DFT results

HSE06 predicts that PbIn2O5 in Cmcm has a cell volume per atom of 14.8 A^3/atom.

HSE06 gives Ca2ZnP2 in Cmc21 a theoretical min. direct gap of 2.00 eV.

r²SCAN, against HSE06's band edges gives the point defect Ni_i in Cu2CdGeSeS3 in Cm, #8 an EC − ED of 0.96 eV and a distance of the deepest charge transition level from the closer band edge of 0.45 eV.

r2SCAN gives Dy2Co2I in P6_3/mmc, #194 a compression modulus of 61 GPa.

HSE06+D3 gives ZnGa2GeN4 in I-42m, #121 a theoretical energy band gap of 3.16 eV. In experiments on ZnGa2GeN4 (alloy, P63mc), the band gap is 3.02 eV.

PBEsol predicts that LuRuB2 in Pnma, #62 has a modulus of rigidity of 127 GPa and a modulus of elasticity of 318 GPa.

the study of doping limits (r²SCAN, against HSE06's band edges) predicts that ErWB4 in Pbam, #55 has a CBM energy minus n-type Fermi-level pinning energy of -0.97 eV and a lowest Fermi level attainable by p-type doping, referenced to the VBM of -1.21 eV.

the study of a defect (r²SCAN+rVV10, against HSE06's band edges) gives interstitial Ag in BaSn2S3 in P21/m a defect formation energy E_f (EF at midgap, most favorable chemical potentials) of 1.13 eV and an interstitial formation energy at mid-gap (elemental reference) of 1.13 eV.

G0W0 with spin-orbit coupling gives GaSiS3 in P-31m, #162 a theoretical energy band gap of 2.49 eV.

HSE06 predicts that K2CuAsSe4 in Fddd, #70 has a theoretical min. direct gap of 1.45 eV and a theoretical fundamental gap including spin–orbit effects of 1.36 eV.

LDA gives Zr6O2N in Pnnm, #58 a cell volume per atom of 15.2 A^3/atom.

G0W0@r²SCAN (with r²SCAN's spin-orbit coupling added) gives Sr4SeS3 in C2/m a theoretical direct bandgap Eg,dir (G0W0 with SOC) of 4.53 eV and a theoretical energy of the minimum direct gap above Eg in G₀W₀ with SO coupling of 0.38 eV.

r2SCAN gives HfCu4Au in F-43m, #216 a net spin moment of 0.00 μ_B/atom.

r2SCAN gives the (301) surface of Ni3B in Pnma (no spin) a work function of 5.00 eV.

r2SCAN gives CuPS in Pnma, #62 a cell volume per atom of 17.3 A^3/atom.

HSE06 gives rubidium aluminate in Fd-3m, #227 a theoretical min. direct gap of 5.09 eV and a theoretical fundamental gap including spin–orbit effects of 5.09 eV.

RPBE gives the (112) surface of Mn2FeAl in Imm2 a N adsorption energy (RPBE) of -0.97 eV.

RPBE predicts that the (112) surface of YPt2Si2 in P4/nmm has a ΔE_ads(OH) at the RPBE level of -0.93 eV, a ΔE_ads(OOH) at the RPBE level of 2.38 eV and a RPBE adsorption energy difference (OH minus OOH) of -3.309 eV.

r2SCAN gives interstitial Se in Y4Si3 in I-43d a relaxation volume Ω_rel of an interstitial selenium atom of 18.8 Å^3 and a ΔM_tot of the cell on adding one Se atom of 0.00 μB.

HSE06 predicts that LiBeP in F-43m, #216 has a cell volume per atom of 12.7 A^3/atom. Experimentally, LiBeP (P4/nmm) has a volume of 13.15 Å³/atom (diffraction).

r2SCAN predicts that AgGe32Si31 in P-43m, #215 has a modulus of rigidity of 44 GPa and a modulus of elasticity of 113 GPa.

r2SCAN gives MnFe3Al4 in P4/mmm, #123 a heat of formation of -0.24 eV per atom.

HSE06 gives Sr7CoTi6Ir2O24 in P1 (remark: the magnetic order is undecided) a net spin moment of 0.03 μ_B/atom.

r²SCAN+U, scaled to measurement gives Ca3In2Br8 in C2/m, #12 a r2SCAN+U-derived photon energy of Mn(II) emission of 1.98 eV.